Simulation summary

Calculations on Br1 I1 O6 Rb2 (R3m, rhombohedral) with WC yield a calculated band gap Eg of 2.40 eV.

Calculations on a nanosheet of S4 V1 W1 (C2/m, monoclinic) (1 monolayer) with PBE+D3(BJ) yield a calculated band gap Eg of 0.00 eV.

Calculations on a film with its surfaces parallel to the (100) planes of magnesium fluoride (MgF2) (~9 Å thick, outermost F replaced by H) with DFT-PBE yield a calculated band gap Eg of 4.43 eV.

With PBE0@PBE, we obtain for the (110) surface of MgO (Fm-3m) (4.5 Å film) a calculated band gap Eg of 3.60 eV. In experiments on bulk MgO (Fm-3m), the band gap is 7.7 eV (approximate).

Calculations on ordered Sc0.5In0.5N (C2, monoclinic) with DFT-PBEsol yield a calculated band gap Eg of 1.66 eV.

Calculations on Ca1 P2 Zn2 (C2/m, monoclinic) with DFT-PBE yield a calculated band gap Eg of 0.89 eV.

Calculations on ordered Sc0.75In0.25N(11-20) (R-3m, rhombohedral) (6.4 Å thick film) with DFT-PBE yield a calculated band gap Eg of 0.96 eV.

With DFT-PBEsol, we obtain for a (001) film of MgCuAl2 (about 7 Å thick, with Zn for the outermost Al) a calculated band gap Eg of 0.00 eV.

With rSCAN, we obtain for Li2 Mo1 O6 Ti1 (R3, rhombohedral) a calculated band gap Eg of 2.95 eV.

Calculations on the (110) surface plane of indium disilicate (In2Si2O7) (C2/m, monoclinic) (5.2 Å thick film) with HSE06@PBE yield a calculated band gap Eg of 3.74 eV.

With DFT-PBEsol, we obtain for wurtzite zinc selenide(10-10) (6.9 Å thick film) a calculated band gap Eg of 1.85 eV. As measured, bulk ZnSe (wurtzite, P63mc) has a band gap of 2.8 eV (300 K, direct).

With DFT-PBEsol, we obtain for ordered NbMo1.5W0.5 (P3m1, trigonal) a calculated band gap Eg of 0.00 eV.

Calculations on cubic boron phosphide(110) (16.0 Å thick film) with DFT (LDA) yield a calculated band gap Eg of 0.29 eV. In experiments on bulk BP (F-43m), the band gap is 2.0 eV (300 K).

With DFT-r2SCAN, we obtain for Br5 Mg4 P1(10-10) (P-62m, hexagonal) (6.8 Å thick film) a calculated band gap Eg of 3.12 eV.

With non-SCC DFTB+LJ (tight binding), we obtain for the (10-11) surface plane of lonsdaleite (carbon) (4.8 Å thick hydrogen-passivated film) a calculated band gap Eg of 8.87 eV. In the lab, bulk C (phase not stated) shows a band gap of 5.47 eV (300 K).

With HSEsol, we obtain for Cu1 S3 Sc3 Se2 (P-62m, hexagonal) a calculated band gap Eg of 2.34 eV.